Simulation summary

ZnSiO₃ (Ibam), -2.25% (001) biaxial strain | DFT-PBE | volume 14 A^3/atom; vs experiment: unstrained ZnSiO3 (C2/c): volume 11.05 Å³/atom (diffraction)
Mn2Fe2Ni (Fmm2) | DFT-PBE | volume 11 A^3/atom